Simulation summary

Zr₂TiMnAl₃ (P6mm, #183) by SevenNet-l3i5 (machine-learned potential) (remark: doubtful: this method may have relaxed the cell to another structure than the given one) => c44 44.89 GPa, highest zone-center phonon frequency of the computed cell 503.3 cm-1
2H-tin disulfide (P3̄m1, #164), 1.5 GPa by r2SCAN+D3(BJ) => lowest optical-branch frequency at the BZ center (negative for an imaginary mode) 214.2 cm-1, mean phonon thermal conductivity κph at a temperature of 300 K 12.62 W m⁻¹ K⁻¹, lattice thermal conductivity perpendicular to the c axis at 300 K 16.95 W m⁻¹ K⁻¹, average lattice thermal conductivity of the isotopically pure crystal at 300 K 12.96 W m⁻¹ K⁻¹ [measured: SnS2 (P-3m1): thermal conductivity 3.45 W/(m K) (nanostructure, 16 nm, in the basal plane, 295 K, microfabricated thermoelectric measurement platform)]
Cu₂AlTlSe₄ (I4̄, #82) by PBEsol => bulk modulus B0 64 GPa
Nb₃Co (Fm3̄m, #225) by MACE-MPA-0 (machine-learned potential) => bulk modulus B0 218 GPa
LaSn₂Sb (P4/mmm, #123) by HSE06 => ΔHf -0.61 eV per atom
Sc₂SbTe (P4/mmm, #123) by LDA => N(E) within ~0.2 eV of EF 0.466 states/eV per atom, mean Fermi velocity ⟨vF⟩ 5.616 10⁵ m/s
AgCuZnSiSe₄ (I4̄, #82) by PET-OMat-S (machine-learned potential) => lowest optical-branch frequency at the BZ center (negative for an imaginary mode) 47.37 cm-1
Y4RuCo (I422) by HSE06 => V/N 23.9 Å3/atom
CsLiZnS₂ (I4̄m2, #119) by PBEsol+U => computed Eg^dir 2.810 eV
Ca₂SF₂ (P3̄m1, #164), shear strain of +4.5% between the [0001] and [11̄00] directions by AM05 => lowest optical-branch frequency at the BZ center (negative for an imaginary mode) 148.7 cm-1
1T-tantalum diselenide by LDA => V/N 20.5 Å3/atom [measured: TaSe2 (P63/mmc): volume 21.75 Å³/atom (diffraction)]
WNi₃ (P6₃/mmc, #194), at the lattice parameters of WIr₃ by r2SCAN => bulk resistivity at room temperature 75.5 μΩ·cm
TiSeTe (F4̄3m, #216) by r2SCAN => N(E) within ~0.4 eV of EF 0.426 states/eV per atom, Voigt–Reuss–Hill shear modulus 18.92 GPa, polycrystalline Young's modulus (Hill) 48.87 GPa, c11 59.82 GPa, c12 28.64 GPa, c44 21.54 GPa
MgZnSeTe (Cc, #9) by PBEsol => static εr 9.3
LaCu₂P₂ (I4/mmm, #139) by HSEsol => computed Eg 0.00 eV
Nb₂RuCu (P4/mmm, #123) by PET-OMat-S (machine-learned potential) => lowest optical-branch frequency at the BZ center (negative for an imaginary mode) 136.5 cm-1
InAl₃N₂As₂ (P3m1, #156), 20 GPa by rev-vdW-DF2 => N(E) within ~0.2 eV of EF 0.096 states/eV per atom
Ti2InAl (I-4m2) by r2SCAN => density 5.562 g/cm³, average nearest-neighbor distance 2.803 Å, cell parameter a 3.964 Å, lattice constant c 9.027 Å, mean distance d_avg of the 12 nearest atoms from the Ti site 2.937 Å
TaRuC (P6̄2m, #189) by LAK (remark: doubtful: it includes the strain energy of another functional's geometry) => ΔHf 0.08 eV per atom
MgCu2SiTe4 (I-42m) by PBEsol (remark: without LO-TO splitting) => highest Γ-point phonon frequency 352 cm-1
Fe₂RuGa₃ (P4/mmm, #123) by PBEsol => net magnetic moment μ 0.26 μB per atom
Hg₃SSe₂ (Cc, #9) by PBEsol => Voigt–Reuss–Hill shear modulus 14.68 GPa, polycrystalline Young's modulus (Hill) 40.41 GPa, highest zone-center phonon frequency of the computed cell 258.7 cm-1, ν_VRH 0.376, polycrystalline P-wave velocity 3.050 km s⁻¹, shear sound speed (polycrystalline) 1.361 km s⁻¹
ordered Cd₀.₆Zn₀.₄Te (I4̄m2, #119) by HSE06 => computed Eg 1.71 eV [measured: Cd0.6Zn0.4Te (alloy, F-43m): band gap 1.84 eV (film, 4.5 K, exciton photoluminescence plus binding energy)]
HgZnSeS (Cc, #9), uniaxial strain ε = -1.2% along [010] by Stillinger-Weber (force field) (remark: without LO-TO splitting) => highest Γ-point phonon frequency 433 cm-1
Si₇C (I4̄2m, #121) by r2SCAN => Voigt–Reuss–Hill shear modulus 85.09 GPa, polycrystalline Young's modulus (Hill) 205.5 GPa, c11 201.9 GPa, c12 74.07 GPa, c13 75.21 GPa
zinc-blende GaAs (F-43m), +2% biaxial strain in the (110) plane by PBEsol on HSE06 bands+SOC => mean mobility of electrons over crystal directions at 300 K 11070 cm²/(V s), average electron mobility in the strained plane at 300 K 10890 cm²/(V s), cross-plane electron mobility (normal to the strained plane, 300 K) 11420 cm²/(V s), hole mobility μh at 300 K (averaged over directions) 737.5 cm²/(V s), mean in-plane hole mobility at 300 K (plane of strain) 313.5 cm²/(V s), μp normal to the strained plane at 300 K 1586 cm²/(V s) [measured: unstrained GaAs (F-43m): hole mobility 400 cm²/(V s) (bulk); unstrained GaAs (ZnS type, F-43m): electron mobility 8500 cm²/(V s)]
Ca3Ag2Zn (P2/m) by HSE06 => N(E) within ~0.4 eV of EF 0.620 states/eV per atom
MgCd₂F₆ (P3̄1m, #162) by rMS-RPBEl => effective mass of electrons 0.51 m₀
Li₂PbGeSeS₃ (Cm, #8) by M06-SX (remark: doubtful: it includes the strain energy of another functional's geometry) => alloy formation enthalpy from the I4̄2m parent compounds Li₂PbGeSe₄ and Li₂PbGeS₄ 2.847 meV atom⁻¹
CuNbO₃ (R3̄, #148), at the lattice parameters of CuVO₃ by LDA+U => computed Eg^dir 1.661 eV [measured: unstrained CuNbO3 (C2/m): smallest direct gap 2.09 eV (powder, diffuse reflectance)]
In₇Sn₂ (P3̄1m, #162), biaxially strained by +1.6% in the (112̄0) plane, cell otherwise fixed by HSE06 (remark: without LO-TO splitting) => highest Γ-point phonon frequency 93 cm-1
Zr₃Hf₂AlC₂ (P3m1, #156) by SCAN => V/N 17.5 Å3/atom